Calculated properties

According to HSE, RuNiCu3Al5 (P4mm) has a computed band gap of 0.00 eV.

At the GGA-PBEsol level, AlY (Cmcm, no. 63) shows a computed band gap of 0.00 eV.

At the HSE level, Pt6STe5 (R32, no. 155) (on the lattice of Pd6Te5S) shows a computed band gap of 0.00 eV.

At the TPSS level, Al2BaBi2O7 (R32, no. 155) shows a computed band gap of 3.60 eV.

According to DFT-LDA, Ga2Se2Te (I41md) (+1.5% biaxial strain in the (001) plane) has a computed band gap of 1.60 eV.

According to HSE, PtRh6Zn (Cmmm, no. 65) has a computed band gap of 0.00 eV.

According to HSEsol, Ta2SnSi3C6 (P1) (on the lattice of Ge2SnSi3C6) has a computed band gap of 0.00 eV.

According to HSE06+D3(BJ), MoReS2Te2 (Cm, no. 8) has a computed band gap of 0.00 eV.

According to GW (G0W0@HSE06), AlCdScSe2Te2 (C2, no. 5) has a computed band gap of 2.50 eV.

According to HISS, C4H10F4GeS2 (P21/c, no. 14) (at 6 GPa) has a computed band gap of 6.60 eV.

At the GGA-PBEsol level, D019 Co3Mo (+1% biaxial strain in the (0001) plane, other dimensions held) shows a computed band gap of 0.00 eV.

According to PBEsol+DMFT, HfPb3S10V (P3m1, no. 156) has a computed band gap of 0.00 eV.

According to GW (G0W0@r2SCAN), F8Ga2Hf (C2/m, no. 12) has a computed band gap of 7.27 eV.

According to B1WC, Cs2F5Fe (P4/mmm, no. 123) has a computed band gap of 3.93 eV.

At the DD-RSH-CAM level, InS (Pnnm) (+1.5% uniaxial strain along [100]) shows a computed band gap of 2.66 eV. As measured, unstrained InS (Pnnm) has a band gap of 1.9 eV (single crystal, 300 K, optical measurements).

At the GW (G0W0@PBEsol) level, hexagonal trilithium antimonide (P63/mmc, no. 194) (+2.4% biaxial strain in the (0001) plane) shows a computed band gap of 1.19 eV. Experimentally, Li3Sb (hexagonal, P63/mmc) has a band gap of 1.0 eV (n-type photocathode).

At the HSE06+D3(BJ) level, vacancy-ordered double perovskite rubidium hexabromopalladate(IV) shows a computed band gap of 1.34 eV.

According to optB86b-vdW, PdPt7 (Fm-3m, no. 225) (at 12 GPa) has a computed band gap of 0.00 eV.

At the HSE level, C3N6Y2 (C2/m, no. 12) shows a computed band gap of 3.59 eV.

At the r²SCAN level, Ba3Pd4SrTe4 (C2, no. 5) (+1.5% biaxial strain in the (010) plane, other dimensions held) shows a computed band gap of 0.35 eV.

According to M06-SX, CdBe4S3Te2 (Imm2) has a computed band gap of 1.66 eV.

According to AM05, Al8CoNiRh6 (I4/mmm, no. 139) (-1.5% biaxial strain in the (001) plane) has a computed band gap of 0.00 eV.

According to LAK, Ba2BiO6Sc (Fm-3m, no. 225) has a computed band gap of 2.28 eV.

According to GGA-PBEsol, GaInLa3Pt3Sn (Pm, no. 6) (-4.5% biaxial strain in the (100) plane) has a computed band gap of 0.00 eV.

According to r²SCAN, Bi3Sc4Se (Cmmm, no. 65) (P2/m order) has a computed band gap of 0.00 eV.

According to TPSS, CuPtO3 (R-3) has a computed band gap of 0.00 eV.

According to HSE, CdZnSSe (P63mc) (+2% biaxial strain in the (10-10) plane) has a computed band gap of 2.04 eV. Experimentally, Cd0.5Zn0.5S0.5Se0.5 (wurtzite, P63mc) has a band gap of 2.45 eV (film, 300 K, optical transmission).

At the PBE0 level, N4Nb2TaV (Pmm2, no. 25) (at 3 GPa) shows a computed band gap of 0.00 eV.

At the PBE0 level, Cs2Se3SnTeZn (Cm, no. 8) shows a computed band gap of 3.07 eV.

According to SCC-DFTB+LJ (tight binding), C22H14N2O2S (C2/c, no. 15) (-0.8% biaxial strain in the (100) plane) has a computed band gap of 2.43 eV.

At the r2SCANh level, Ga2S3 (Cm) (+1.6% uniaxial strain along [001]) shows a computed band gap of 2.56 eV. In experiments on unstrained Ga2S3 (Cc), the band gap is 3.4 eV.

At the DFT-LDA level, reidite (zirconium(IV) silicate) (at 4 GPa) shows a computed band gap of 4.24 eV. Experimentally, ZrSiO4 (I41/amd) at ambient pressure has a band gap of 7.1 eV (estimate from synchrotron-excited luminescence spectra).